DFT results

Task: estimate the r²SCAN+D3(BJ) result for SOI<sub>2</sub> (P2<sub>1</sub>/m).
Answer: lowest optical phonon at the zone centre (negative if imaginary) 26.29 cm⁻¹

Q: What does DFT (PBEsol) give for Y<sub>3</sub>CuPbS<sub>7</sub> (P6<sub>3</sub>)?
A: The lowest optical phonon at the zone centre (negative if imaginary) is 51.58 cm⁻¹.

Q: What does DFT (PBEsol) give for RbGeO<sub>6</sub>I (P312)?
A: The lowest optical phonon at the zone centre (negative if imaginary) is 70.64 cm⁻¹, the mean electronic relative permittivity is 3.093, the long-wavelength refractive index (mean over directions) is 1.759 and the birefringence (extraordinary less ordinary index) is -0.265.

Task: estimate the DFT (PBEsol) result for CaPtAs2O8 (C2/m) (+2% biaxial strain in the (001) plane, other dimensions held).
Answer: lowest optical phonon at the zone centre (negative if imaginary) 75.32 cm⁻¹, mean electronic relative permittivity 4.309 and long-wavelength refractive index (mean over directions) 2.076

Q: What does HSE12s give for Ba<sub>2</sub>PtAu (Amm2) (at a pressure of 6 GPa)?
A: The lowest optical phonon at the zone centre (negative if imaginary) is 57.25 cm⁻¹.

Task: estimate the DFT (PBEsol) result for lutetium titanate (Lu<sub>2</sub>Ti<sub>2</sub>O<sub>7</sub>) (C2/m).
Answer: lowest optical phonon at the zone centre (negative if imaginary) 100.4 cm⁻¹

Q: What does DFT (PBEsol) give for EuAs2O4I (P4/mmm)?
A: The lowest optical phonon at the zone centre (negative if imaginary) is -205.7 cm⁻¹.

Q: What does DFT (PBEsol) give for MgSiO3 post-perovskite (Cmcm) (+2% uniaxial strain along [010])?
A: The lowest optical phonon at the zone centre (negative if imaginary) is 190.4 cm⁻¹, the mean electronic relative permittivity is 3.438 and the long-wavelength refractive index (mean over directions) is 1.854.
In experiments on unstrained MgSiO3 (Pbca), the electronic permittivity is 2.69 (along b, 60 K, polarised infrared reflectance). In experiments on unstrained MgSiO3 (clinoenstatite), the refractive index is 1.66 (at 589 nm, single value).

Q: What does HISS+SOC give for CaB<sub>2</sub>SnO<sub>6</sub> (R-3c)?
A: The lowest optical phonon at the zone centre (negative if imaginary) is 63.54 cm⁻¹.

Q: What does DFT (PBEsol) give for Nb<sub>4</sub>Pt (Fmmm)?
A: The lowest optical phonon at the zone centre (negative if imaginary) is 48.43 cm⁻¹.

Task: estimate the CHGNet 0.3.0+D3(BJ) (machine-learned potential) result for ordered W<sub>0.75</sub>Mo<sub>0.25</sub>S<sub>1.25</sub>Se<sub>0.75</sub> (P3m1) (uniaxial strain ∥ [11-20]: +0.8%).
Answer: lowest optical phonon at the zone centre (negative if imaginary) 12.23 cm⁻¹

Q: What does DFT (PBEsol) give for PbPtS<sub>2</sub>Se<sub>2</sub> (Imm2)?
A: The lowest optical phonon at the zone centre (negative if imaginary) is 36.38 cm⁻¹.

Task: estimate the HSE06 hybrid DFT result for zinc gallium selenide (ZnGa<sub>2</sub>Se<sub>4</sub>) (P-42m).
Answer: lowest optical phonon at the zone centre (negative if imaginary) 77.56 cm⁻¹

Task: estimate the r2SCAN meta-GGA result for MgHgSe2 (P-4m2) (+2.4% biaxial strain in the (001) plane).
Answer: lowest optical phonon at the zone centre (negative if imaginary) 41.50 cm⁻¹, mean lattice thermal conductivity at 300 K 1.925 W/(m K), lattice thermal conductivity across the c axis at 300 K 2.181 W/(m K), lattice thermal conductivity along the c axis at 300 K 1.414 W/(m K) and mean lattice thermal conductivity at 300 K with a single isotope of each element 1.945 W/(m K)

Q: What does WC give for L10 VPt (biaxially strained by +2% in the (001) plane, cell otherwise fixed)?
A: The lowest optical phonon at the zone centre (negative if imaginary) is 159.0 cm⁻¹.

Task: estimate the DFT (PBEsol) result for TaAl (Cmcm).
Answer: lowest optical phonon at the zone centre (negative if imaginary) 55.60 cm⁻¹